Computed values

| Crystal | Space group | Case | Method | Remark | Result | measured |
|---|---|---|---|---|---|---|
| VRuCoGa | No. 216 | - | DFT-LDA | - | net magnetization 0.23 Bohr magnetons per atom | VRuCoGa (alloy, Pm-3m): saturation moment per atom = 0.21 μB (5 K, VSM magnetisation isotherm up to 40 kOe) |
| Nb2MoSi2 | P4/mbm | Cr substituting for Mo, 1 in 6 | PBEsol+SOC | - | near-Fermi-level density of states (DOS, window half-width ≈ 0.4 eV) 0.658 states/eV per atom; largest local magnetic moment (spin contribution) 1.804 Bohr magnetons; max. abs. orbital moment on a single atom 0.013 Bohr magnetons | - |
| Sc12Ir2TeSe3 | No. 174 | - | GGA-PBEsol | - | near-Fermi-level density of states (DOS, window half-width ≈ 0.4 eV) 1.028 states/eV per atom; ΔE_mix vs. P-62m Sc6IrTe2 and P-62m Sc6IrSe2 5.788 meV/atom | - |
| Pt2Ni3Al5 | P4/mmm | neutral Ni vacancy (14-fold site), 40-atom cell, from the pure elements | GGA-PBEsol | - | formation energy 1.15 eV | - |
| W | No. 223 | molybdenum at a substitutional site (Mo_W) (12-fold site), 1 in every 32 substituted | mBEEF | - | near-Fermi-level density of states (DOS, window half-width ≈ 0.4 eV) 0.424 states/eV per atom | - |
| (1 1 0)-oriented La2NSeF surface | No. 12 | 3.8-Å-thick slab | HSE | doubtful: the cells may differ in a second way, such as a distortion that only some of them made, so their differences needn't come from the stated change | theoretical bandgap 2.45 eV | - |
| IrCuIn4 | No. 69 | neutral vacancy on the iridium sublattice (V_Ir), 24-atom simulation cell | r2SCAN+SOC | - | near-Fermi-level density of states (DOS, window half-width ≈ 0.4 eV) 0.458 states/eV per atom | - |
| (11-20)-oriented FrScSe2 surface | No. 194 | 8.0-Å-thick slab | GGA-PBEsol | - | CBM depth below vacuum 2.36 eV | - |
| (0 1 0)-oriented Cu2ZnSiSSe3 surface | No. 8 | 3.8-Å-thick slab | HSE | - | theoretical bandgap 2.95 eV | - |
| UAuSn | No. 194 | - | PET-OMat-S (machine-learned potential) | - | formation energy -0.24 eV atom⁻¹ | - |
| BaBePH | P3m1 | (11-20) surface, 9.9 Å film | r2SCAN+D4 | - | theoretical minimum direct band gap 1.863 eV | - |
| Ni2CuAl4 | No. 160 | - | r²SCAN | - | a-axis lattice constant 2.748 angstrom; c lattice constant 42.52 angstrom | - |
| Ni2AuIn2 | P3m1 | Pd substituting for Au (6-fold site), 1 in 6 | GGA-PBEsol | - | near-Fermi-level density of states (DOS, window half-width ≈ 0.4 eV) 0.590 states/eV per atom | - |
| LaInSe2 | No. 166 | - | r²SCAN | - | a-axis lattice constant 4.387 angstrom; c lattice constant 22.98 angstrom; D_calc 5.356 g/cm^3; average distance from each atom to its closest neighbor 3.103 angstrom; mean nearest-neighbour (NN) distance of lanthanum for a coordination number of 6 3.024 angstrom | - |
| La6RhCo2 | P-31m | - | GGA-PBEsol | - | volume 29.9 A^3/atom | - |
| (1 0 0)-oriented CaMnF6 surface | No. 12 | 7.8-Å-thick slab | HSE | - | average distance from each atom to its closest neighbor 1.841 angstrom; geometric slab thickness excluding atomic radii 7.737 angstrom; minimum interatomic distance 1.720 angstrom | - |
| (0 0 1)-oriented CsTeSe3 surface | No. 14 | 6.5-Å-thick slab | r²SCAN | - | CBM depth below vacuum 3.42 eV | - |
| (0 1 0)-oriented Li2TaO3 surface | No. 12 | 13.2-Å-thick slab | SevenNet-0 (machine-learned potential) | - | γ_surf 1.54 J m⁻² | - |
| TaPd14Cu | P4/mmm | neutral Cu-on-Pd antisite (site 5 of 5), 32-atom cell | HSE | - | near-Fermi-level density of states (DOS, window half-width ≈ 0.4 eV) 0.565 states/eV per atom | - |
| SrSiO3 | Pm-3m | Se substituting for O, 1 in 24 | N12-SX | - | theoretical largest Eg near the Fermi energy 4.009 eV; theoretical E_gap (HOMO-LUMO) 4.009 eV | - |
| RuIr3Co | - | slab cut parallel to the (001) plane, ≈10-Å-thick layer with the outermost Ir substituted by Ni, indices in the ordered crystal's lattice basis | HSE | - | theoretical bandgap 0.00 eV | - |
| Ti3Sn5O16 | C2 | - | HSE | - | ΔE_mix vs. Pbcn TiO2 and Pbcn SnO2 16.07 meV/atom | - |
| LaInO3 | No. 11 | - | HISS | - | theoretical largest Eg near the Fermi energy 4.548 eV; theoretical E_gap (HOMO-LUMO) 4.548 eV | - |
| Ti2WAl | No. 123 | neutral antisite aluminum on the tungsten sublattice (Al_W), 32-atom simulation cell | PBEsol+DMFT | - | largest long-lived d-shell local moment in the paramagnetic state 0.093 Bohr magnetons; maximum short-time (τ = 0) d-shell moment 1.624 Bohr magnetons | - |
| Al3GaO4 | No. 5 | - | r²SCAN | - | Voigt–Reuss–Hill shear modulus 59.94 GPa; VRH-averaged elastic modulus E 152.1 GPa; maximum zone-centre phonon frequency ω_max of the modelled cell 738.1 cm-1; ΔE_mix vs. Immm GaO and Immm AlO -33.29 meV/atom; Poisson's ratio (Hill) 0.269; speed of sound (longitudinal, polycrystalline) 7.377 km s⁻¹ | - |
| Ca3Ni7Zn2 | No. 12 | - | r²SCAN | - | near-Fermi-level density of states (DOS, window half-width ≈ 0.4 eV) 0.728 states/eV per atom | - |
| Sc2PtPd | - | slab cut parallel to the (110) plane, thickness: approx. 9 Å | HSE | doubtful | near-Fermi-level density of states (DOS, window half-width ≈ 0.2 eV) 0.451 states/eV per atom | - |
| KGaPo2 | No. 140 | lead dopant on a gallium site (Pb_Ga), 1 in every 8 substituted | r2SCAN+rVV10 | - | substitutional energy 0.52 eV | - |
| ZrTa3Nb4 | No. 123 | sodium dopant on a zirconium site (Na_Zr), 1 in every 4 substituted | HISS | - | near-Fermi-level density of states (DOS, window half-width ≈ 0.4 eV) 1.073 states/eV per atom | - |
| LaPTe | - | slab cut parallel to the (010) plane, ≈8-Å-thick layer, indices in the ordered crystal's lattice basis | r²SCAN | - | ionisation energy 4.55 eV | - |
| MgNiO3 | R-3 | (0001) surface, 9.0 Å film | HISS | - | theoretical minimum direct band gap 3.977 eV | - |
| rock-salt LiF | - | neutral vacancy on the fluorine sublattice (V_F), 32-atom simulation cell | r²SCAN | - | total magnetization of the cell 1 Bohr magnetons; largest local magnetic moment (spin contribution) 0.011 Bohr magnetons | - |